First-principles data

When the (110) face of CsSrCl3 (space group Cmcm, No. 63) (film thickness 8.3 Å) is calculated with MACE-MPA-0 (machine-learned potential), the surface formation energy is 0.25 J/m2.
We ran HSE06 on the (110) face of zinc-blende BP (space group F-43m, No. 216) (film thickness 20.8 Å) and found that its E_vac − E_CBM is 4.84 eV.
When NaLi2Ga3S3Se3 (space group P31m, No. 157) is calculated with PBE, the cell volume per atom is 19.2 Å^3/atom.
We ran LDA on the (11-20) face of Pb3S2Se (space group P-3m1, No. 164) (film thickness 4.2 Å) and found that its average nearest-neighbor distance is 2.687 Å, its film thickness measured between the outermost atomic centers is 2.106 Å and its smallest interatomic separation is 2.666 Å.
In experiments on GeTe (R3m), the optical gap is 0.8 eV (crystalline, approximate absorption edge, probably Burstein-shifted above the true gap). When alpha-GeTe (space group R3m, No. 160) is calculated with PBEsol (remark: doubtful: the k-points may have missed a band edge, or a crossing of bands), the calculated E_gap is 0.74 eV.
We ran LDA on Cs2CdS2O6 (space group R-3m, No. 166) and found that its bulk modulus B is 49 GPa.
In experiments on InP (F-43m), the band gap is 1.35 eV (300 K). When InP is calculated with revPBE, the calculated smallest valence-to-conduction band gap at the same k-point is 0.574 eV.
In experiments on Ag2O (Pn-3m), the volume is 17.98 Å³/atom (diffraction). When hexagonal Ag2O (space group P-3m1, No. 164) is calculated with SevenNet-l3i5 (machine-learned potential), the cell volume per atom is 14.9 Å^3/atom.